DFT results

rhombohedral TlOsO₃ (R-3) by r2SCAN+rVV10 → ΔEf -1.0 eV/atom
monoclinic V₂SeS₃ (C2/m) by r2SCAN+rVV10 → ΔEf -1.0 eV/atom
Pt0.25Ni0.75Te2 (P-3m1), random alloy by r2SCAN+rVV10 → ΔEf -0.3 eV/atom
α-Fe₂O₃ (R-3c) by r2SCAN+U → ΔEf -1.7 eV/atom; vs experiment: formation enthalpy = -825.5 kJ/mol (298 K)
Mg₂Ge₀.₇₄₃Si₀.₂₅₇ (Fm-3m), random alloy by r²SCAN → ΔEf -0.3 eV/atom
vysotskite (PdS) (P42/m) by r²SCAN → ΔEf -0.5 eV/atom; vs experiment: formation enthalpy = -75 kJ/mol
triclinic MgS₂O₇ (P-1) by r²SCAN → ΔEf -1.8 eV/atom
La0.25Sc0.75VO4 (I41/amd), random alloy by r²SCAN → ΔEf -3.2 eV/atom
Cu₂ZnSi₀.₀₈₃Ge₀.₉₁₇Te₄ (I-42m), random alloy by r2SCAN+rVV10 → ΔEf -0.2 eV/atom
In0.75Al1.25O3 (R-3c), random alloy by r²SCAN → ΔEf -2.7 eV/atom
Cu₀.₂₅Ag₀.₇₅GaS₂ (I-42d), random alloy by r²SCAN → ΔEf -0.6 eV/atom
VWO4 (Cmmm) by r²SCAN → ΔEf -2.4 eV/atom
Ti₀.₂₅Hf₀.₇₅Si₂ (Cmcm), random alloy by r²SCAN → ΔEf -0.5 eV/atom
monoclinic Ba₁₂V₄O₁₉ (C2/m) by r²SCAN → ΔEf -2.9 eV/atom
Ga₀.₉₃₃Ru₀.₀₆₇P (F-43m), random alloy by r²SCAN → ΔEf -0.5 eV/atom
Y₅GeSn₃ (Cmce), random alloy by r²SCAN (remark: The cell didn't keep the structure that is given, since it was strained by 4%, so its values are those of a distorted form) → ΔEf -0.9 eV/atom
B27 YCu by r²SCAN → ΔEf -0.2 eV/atom; vs experiment: YCu (Pm-3m): formation enthalpy = -39 kJ/mol
V₂O₄.₈₇₅Te₀.₁₂₅ (Pmmn), random alloy by r2SCAN+rVV10 (remark: The cell didn't keep the structure that is given, since its atoms moved up to 2.7 Å from their sites, so its values are those of a distorted form) → ΔEf -2.4 eV/atom
CuIn₀.₁Sc₀.₉O₂ (R-3m), random alloy by r²SCAN → ΔEf -2.5 eV/atom
GaAl3N4 (P-43m) by r²SCAN → ΔEf -1.4 eV/atom
YSi₀.₂₅Co₀.₇₅ (Cmcm), random alloy by r²SCAN → ΔEf -0.3 eV/atom
monoclinic BaTeO₃ (P2₁/m) by r²SCAN → ΔEf -2.1 eV/atom
LuNiBC (P4/nmm) by r²SCAN → ΔEf -0.6 eV/atom
Cd3GeCl8 (R-3m) by r2SCAN+rVV10 → ΔEf -1.3 eV/atom